First-principles data

Within DFT-PBE, B19 PtTi (Pmma) is found to have a volume per atom of 16 Å3/atom. As measured, PtTi (Pm-3m) has a volume of 16.26 Å³/atom (diffraction).
wurtzite BeO was studied in SevenNet-l3i5 (machine-learned potential), where its volume per atom equals 7 Å3/atom. Experimentally, it has a volume of 6.90 Å³/atom (diffraction).
Within DFT-PBEsol, α-Ti (P = 3 GPa) is found to have a volume per atom of 16 Å3/atom. As measured, Ti (P63/mmc) at ambient pressure has a volume of 17.64 Å³/atom (diffraction).
CsCl-type OsSi was studied in DFT-PBEsol, where its volume per atom equals 13 Å3/atom. In the lab, OsSi (P213) shows a volume of 13.22 Å³/atom (diffraction).
Within DFT-PBEsol, hexagonal TiB2 is found to have a volume per atom of 8 Å3/atom. In the lab, it shows a volume of 8.59 Å³/atom (diffraction).
B2 CdLa (P = 2 GPa) was studied in PET-OMAD-S (machine-learned potential), where its volume per atom equals 28 Å3/atom. Measurements on CdLa (Pm-3m) at ambient pressure find a volume of 29.66 Å³/atom (diffraction).
Within DFT-PBEsol, TiN (uniaxial strain ∥ [001]: +1.2%) is found to have a volume per atom of 9 Å3/atom. In experiments on unstrained TiN (Fm-3m), the volume is 9.49 Å³/atom (diffraction).
Within PET-OMat-S (machine-learned potential), InB3N4 (P-43m) is found to have a volume per atom of 8 Å3/atom.
TiRu2Nb (Fm-3m) was studied in DFT (LDA), where its volume per atom equals 14 Å3/atom.
Within DFT-PBEsol, HfGeN2 (P-6m2) is found to have a volume per atom of 12 Å3/atom.
Within EAM (force field), Ta (Im-3m) is found to have a volume per atom of 18 Å3/atom. In the lab, it shows a volume of 18.01 Å³/atom (diffraction).
Within revPBE, rock-salt TaC (Fm-3m) (-0.5% isotropic strain within the (001) plane) is found to have a volume per atom of 11 Å3/atom. In experiments on unstrained TaC (Fm-3m), the volume is 11.04 Å³/atom (diffraction).
Within DFT (LDA), AlPt2Ta (P4/mmm) is found to have a volume per atom of 15 Å3/atom.
Within DFT (LDA), hexagonal La2O2S (P = 8 GPa) is found to have a volume per atom of 18 Å3/atom. When La2O2S (P-3m1) at ambient pressure is measured, the volume is 19.70 Å³/atom (diffraction).
CuAu-ordered Ga0.5Al0.5As (P-4m2) (-1.2% isotropic strain within the (110) plane) was studied in DFT-PBEsol, where its volume per atom equals 23 Å3/atom.
β-AlLi (Fd-3m) (uniaxial strain ∥ [111]: -3%) was studied in DFT-PBEsol, where its volume per atom equals 15 Å3/atom.
Within DFT (LDA), rock-salt SrS (uniaxial strain ∥ [111]: +1.2%) is found to have a volume per atom of 26 Å3/atom. In the lab, unstrained SrS (Fm-3m) shows a volume of 27.14 Å³/atom (diffraction).
Within DFT-PBE, B2NAs (P-4m2) is found to have a volume per atom of 10 Å3/atom.
Within DFT-PBEsol, Cu3Au-type Ir3Ta is found to have a volume per atom of 15 Å3/atom. Measurements on it find a volume of 14.67 Å³/atom (diffraction).
Within DFT-PBEsol, B1 HfN is found to have a volume per atom of 11 Å3/atom. Experiment gives it a volume of 11.53 Å³/atom (diffraction).
Within DFT-PBE, NaCl-type ScS is found to have a volume per atom of 18 Å3/atom. Measurements on ScS (Fm-3m) find a volume of 17.23 Å³/atom (diffraction).
Within SCAN, L12 ZrIr3 (Pm-3m) is found to have a volume per atom of 15 Å3/atom. In the lab, it shows a volume of 15.29 Å³/atom (diffraction).
AgCd (Pm-3m) was studied in PBE+D3(BJ), where its volume per atom equals 18 Å3/atom. When it is measured, the volume is 18.46 Å³/atom (diffraction).
Within DFT-PBE, tetragonal SiS2 (-3% isotropic strain within the (001) plane) is found to have a volume per atom of 23 Å3/atom. Experiment gives unstrained SiS2 (I-42d) a volume of 21.34 Å³/atom (diffraction).